Computed values

cobalt digermanide (space group No. 164)
functional: GGA-PBEsol
cell volume per atom: 14 Å^3/atom

CoZrP2 (space group P4/nmm), +3% uniaxial strain along [001]
functional: r²SCAN
remark: without LO-TO splitting
maximum zone-center phonon frequency (no LO-TO splitting): 389 1/cm

rhombohedral BiAlO3 (space group No. 161)
functional: MACE-MPA-0 (machine-learned potential)
cell volume per atom: 12 Å^3/atom

SnCSi (space group No. 156)
functional: GGA-PBEsol
cell volume per atom: 17 Å^3/atom

SnSO5 (space group No. 62)
functional: PBE+D3(BJ)
remark: doubtful: it includes the strain energy of another functional's geometry
formation energy from the elements: -1.3 eV per atom

TaNbWC3 (space group Imm2)
functional: GGA-PBEsol
average DOS within approximately ±0.2 eV of the Fermi level: 0.396 states/eV per atom

tungsten molybdenum oxide W2MoO9 (space group No. 123), at 2 GPa
functional: LDA
cell volume per atom: 13 Å^3/atom

barium titanium vanadium sulfide Ba2TiVS6 (space group No. 164), biaxial ε_∥ = +0.75%, (0001) plane
functional: PET-OMat-S (machine-learned potential)
cell volume per atom: 23 Å^3/atom

Sn3S2Se4, sheet
functional: r²SCAN
orientationally averaged effective hole mass (harmonic average): 0.417 m_e

PbSi2C3 (space group No. 186), biaxial ε_∥ = +1.5%, (11-20) plane
functional: GGA-PBEsol
strain-induced change in total energy: 6.852 meV/atom
half-trace of the in-plane stress tensor (compression negative): 5.771 GPa

gallium aluminum arsenide Ga4AlAs5 (space group No. 82), biaxial ε_∥ = -1.6%, (001) plane
functional: GGA-PBEsol
cell volume per atom: 23 Å^3/atom

strontium copper oxide SrCuO2 (space group No. 63)
functional: TPSS
calculated electronic band gap: 0.0 eV
experiment: optical gap 1.42 eV (roughly, for light polarised along the Cu–O chains, at 300 K, by optical absorption and photoreflectance, on a single crystal)

gallium(III) phosphide, freestanding sheet
functional: GGA-PBE
E_vac − E_VBM: 5.3 eV

cubic SrVO3, opposite spins on successive (001) layers
functional: GGA-PBE
lattice constant a: 3.865 Å
crystal density: 5.367 g/cm3
mean distance to the closest neighbouring atom: 2.091 Å
experiment: SrVO3 (perovskite, Pm-3m): a = 3.841 Å (powder diffraction)

WMoS2Se2 (space group No. 187), (0001) biaxial strain, ε_∥ = +3%, ε_⊥ = 0
functional: PBE+D3(BJ)
remark: doubtful: the gap is so narrow that the bands may be crossed or inverted
calculated electronic band gap: 0.1 eV
experiment: WMoS2Se2 (alloy, P63/mmc): optical gap 1.74 eV (nanostructure, UV-Vis absorbance)

Sn4SSeTe2 (space group Pm)
functional: r²SCAN
CBM effective mass: 0.18 m_e

niobium tantalum carbide NbTaC2 (space group No. 166)
functional: GGA-PBEsol
formation energy from the elements: -0.7 eV per atom

zirconium tungsten silicide ZrW3Si4 (space group No. 36)
functional: PBEsol+SOC
average DOS within approximately ±0.4 eV of the Fermi level: 0.600 states/eV per atom

Ta4MnS8 (space group P63/mmc)
functional: GGA-PBEsol
remark: not the ground state
lattice constant a: 6.584 Å
lattice parameter c: 11.93 Å
crystal density: 7.678 g/cm3
mean distance to the closest neighbouring atom: 2.417 Å
shortest S–X distance (X in the first shell): 2.395 Å
longest S bond length in the first coordination shell: 2.473 Å

lead vanadium selenide PbVSe3 (space group No. 221)
functional: GGA-PBEsol
remark: not the ground state
lowest optical phonon frequency at Γ (imaginary shown as negative): -117.9 1/cm

tin silicide SnSi3 (space group No. 160), uniaxial strain ε = -3% along [0001]
functional: GFN1-xTB (tight binding)
remark: without LO-TO splitting
maximum zone-center phonon frequency (no LO-TO splitting): 484 1/cm

Sn3Sb2Te6 (space group C2/m), +1% biaxial strain in the (010) plane
functional: GGA-PBEsol
lattice constant a: 13.85 Å
lattice parameter b: 6.162 Å
lattice parameter c: 8.714 Å
crystal density: 6.395 g/cm3
mean distance to the closest neighbouring atom: 3.052 Å
shortest Te–X distance (X in the first shell): 3.015 Å

Pb3Si (space group P63mc)
functional: GGA-PBE
crystal density: 7.271 g/cm3
mean distance to the closest neighbouring atom: 2.791 Å
lattice constant a: 4.631 Å
lattice parameter c: 15.98 Å
⟨d⟩ from the Pb site to its 4 NNs: 2.943 Å

ZrSeTe, freestanding sheet, at the lattice parameters of TiSeTe
functional: GGA-PBEsol
average DOS within approximately ±0.2 eV of the Fermi level: 0.397 states/eV per atom